compound & space group & case & method & result & lab value \\
\hline
Cd2Hg3ZnS6 & P3m1 & - & r2SCAN & a-axis length 4.109 Å; lattice parameter c 20.29 Å & - \\
tetragonal Cs$_2$PbCrCl$_6$ & I4/m, tetragonal & Bi-for-Pb substitution, sublattice concentration 1/4 & PBEsol & a-axis length 7.444 Å; lattice parameter c 10.53 Å; average distance from the dopant site to its 6 nearest neighbors 2.757 Å; change in average atomic volume 0.064 % & - \\
tetragonal Hf$_2$Si & I4/mcm, tetragonal & Lu-for-Hf substitution, sublattice concentration 1/16 & r2SCAN & a-axis length 6.586 Å; lattice parameter c 5.183 Å; average distance from the dopant site to its 15 nearest neighbors 3.198 Å; change in average atomic volume 1.110 % & - \\
Sr2HFCl2 & P-4m2 & Br substituting for Cl, 1 in 16 & HSE06 & a-axis length 4.138 Å; lattice parameter c 7.001 Å; average distance from the dopant site to its 9 nearest neighbors 3.211 Å; change in average atomic volume 0.702 % & - \\
A-type Y$_2$O$_3$ & P$\bar{3}$m1, trigonal & Ba-for-Y substitution, sublattice concentration 1/18 & r2SCAN & a-axis length 3.694 Å; lattice parameter c 5.880 Å; average distance from the dopant site to its 7 nearest neighbors 2.631 Å; change in average atomic volume 2.667 % & - \\
trigonal ordered K$_{1.5}$Na$_{1.5}$Bi & P3m1, trigonal & - & HSE06 & a-axis length 5.663 Å; lattice parameter c 10.85 Å & - \\
alpha-PbO2-type SnO2 & Pbcn & - & r2SCAN & a-axis length 4.732 Å; cell length b 5.743 Å; lattice parameter c 5.238 Å & a = 4.714, b = 5.727, c = 5.214 Å (powder, X-ray diffraction, on the paper's own axes) \\
orthorhombic Pb$_2$CdSSe$_2$ & Imm2, orthorhombic & - & r2SCAN & a-axis length 4.169 Å; cell length b 6.017 Å; lattice parameter c 12.59 Å & - \\
tetragonal TiRuIrSn & I$\bar{4}$m2, tetragonal & - & r2SCAN & a-axis length 4.230 Å; lattice parameter c 6.962 Å & - \\
orthorhombic Ni$_5$Si & Cmmm, orthorhombic & - & PBEsol & a-axis length 3.497 Å; cell length b 10.22 Å; lattice parameter c 3.477 Å; calculated density 8.594 g cm⁻³; mean nearest-neighbour (NN) spacing 2.419 Å; closest atom–atom distance 2.414 Å & - \\
Ta3Pt & Pm-3n & Cu substituting for Pt, 1 in 8 & r2SCAN & a-axis length 5.155 Å; average distance from the dopant site to its 12 nearest neighbors 2.844 Å; change in average atomic volume -0.489 % & - \\
tetragonal FeCoGa$_2$ & P4/mmm, tetragonal & - & r2SCAN & a-axis length 4.080 Å; lattice parameter c 2.917 Å & - \\
IrCo4 & I4/mmm & - & PBEsol & a-axis length 2.561 Å; lattice parameter c 17.10 Å; calculated density 12.67 g cm⁻³; mean nearest-neighbour (NN) spacing 2.463 Å; closest atom–atom distance 2.438 Å & - \\
alpha-MoB$_2$ & P6/mmm, hexagonal & Zr-for-Mo substitution, doped with 12.5% zirconium & r2SCAN & a-axis length 3.035 Å; lattice parameter c 3.349 Å; average distance from the dopant site to its 12 nearest neighbors 2.448 Å; change in average atomic volume 1.970 % & - \\
monoclinic LaPtSn$_2$ & P2$_1$/m, monoclinic & K-for-La substitution (15-fold site), sublattice concentration 1/8 & r2SCAN & a-axis length 4.697 Å; cell length b 9.575 Å; lattice parameter c 9.146 Å; average distance from the dopant site to its 15 nearest neighbors 3.408 Å; change in average atomic volume -0.058 % & - \\
L12 CrPt$_3$ & - & Ru-for-Cr substitution, sublattice concentration 1/8 & r2SCAN & a-axis length 3.901 Å; average distance from the dopant site to its 12 nearest neighbors 2.761 Å; change in average atomic volume 0.564 % & - \\